How well do first-principles methods describe LuMn4Cu3O12 (Im-3)?

Lattice constant a: calculated: PBE+U 7.388 Å; r2SCAN meta-GGA 7.245 Å | measured: 7.241 Å (295 K, neutron or synchrotron X-ray diffraction)